| compound | space group | case | functional | remark | E$_{vac}$ − E$_{VBM}$ [eV] | experiment |
|---|---|---|---|---|---|---|
| Cd2Ge2As3P | C2 | (11-1) surface, ending in CdAs over Ge, from the bulk band edges | r2SCAN+rVV10 | - | 5.0 | - |
| InSb(P2O7)2 | Pna21 | (001) surface, ending in O over O and O, from the bulk band edges | r²SCAN | - | 10.3 | - |
| Ga$_2$GeS(001) | I$\bar{4}$2d | half a layer of Ga termination above GeS, from the bulk band edges | r²SCAN | - | 4.9 | - |
| MgVO3 | Cmcm | (010) surface, ending in O over MgV, from the bulk band edges | HSE | - | 7.4 | - |
| NaInO2 | R-3m | (0001) surface, ending in half a plane of Na over O, from the bulk band edges | HSE | - | 3.2 | - |
| FeCoLa$_2$O$_6$(11$\bar{2}$0) | R$\bar{3}$ | 2 O termination above O, from the bulk band edges | HSE | - | 6.7 | - |
| Rh$_2$BaGe$_4$S$_6$(100) | Pbca | S termination above Ge, from the bulk band edges | r²SCAN | - | 5.4 | - |
| NbSr$_6$O$_8$(110) | Fm$\bar{3}$m | half a layer of Sr termination above 2 O, from the bulk band edges | r²SCAN | - | 2.3 | - |
| orthorhombic perovskite NbKO$_3$(100) | - | half a layer of KO termination above NbO$_2$, from the bulk band edges | HSE | - | 5.7 | - |
| Ru$_2$BaO$_6$(11$\bar{2}$0) | P$\bar{3}$1m | 2 O termination above O, from the bulk band edges | r²SCAN | - | 5.5 | - |
| ordered In$_{0.75}$Al$_{0.25}$Sb(110) | I$\bar{4}$2m | Sb termination above 2 In, from the bulk band edges | r2SCAN+rVV10 | - | 4.8 | - |
| litidionite (CuNaKSi$_4$O$_{10}$) | - | (010) surface, O termination above O, from the bulk band edges | r²SCAN | - | 5.1 | - |
| Cs$_2$S$_2$O$_6$(11$\bar{2}$0) | P6$_3$mc | O termination above CsSO, from the bulk band edges | HSE | - | 7.7 | - |
| SrTeO3 | P21/c | (10-1) surface, ending in O over O and O, from the bulk band edges | r²SCAN | - | 6.5 | - |
| Ba3Mn2PtO9 | R-3m | (10-11) surface, ending in BaO over Ba, from the bulk band edges | HSE | - | 4.4 | - |
| Ag$_3$NSeO$_3$(10$\bar{1}$1) | R3c | half a layer of O termination above O and Ag, from the bulk band edges | HSE | - | 6.4 | - |
| Zn4SeS3 | R3m | (11-20) surface, ending in Zn4SeS3 over Zn4SeS3, from the bulk band edges | r²SCAN | - | 5.9 | - |
| Ir$_2$BaSi$_9$(010) | C2/c | half a layer of Si termination above Ba, from the bulk band edges | HSE | - | 4.8 | - |
| rock-salt YN | Fm-3m | (210) surface, ending in YN over YN, from the bulk band edges | r²SCAN | - | 3.4 | - |
| HfMnO$_3$(0001) | R$\bar{3}$ | Mn termination above 3 O, from the bulk band edges | r2SCAN+U | - | 4.9 | - |
| CaSnO3 | Cmcm | (001) surface, ending in O over Sn, from the bulk band edges | HSE | - | 8.5 | CaSnO3 (Pnma): ionisation energy 8.207 eV (film, 17 nm, in situ UPS) |
| SrTa4O11 | P6322 | (11-20) surface, ending in 2 O over half a plane of O, 2 Ta, TaO2 and 2 O, from the bulk band edges | HSE | - | 8.9 | - |
| MnZnBaF$_6$(10$\bar{1}$0) | P312 | half a layer of BaF$_2$ termination above Mn, from the bulk band edges | r2SCAN+U | - | 5.8 | - |
| WHoB$_4$(211) | Pbam | WHoB4 termination above WHoB4, from the bulk band edges | r²SCAN | 4f levels left out | 4.3 | - |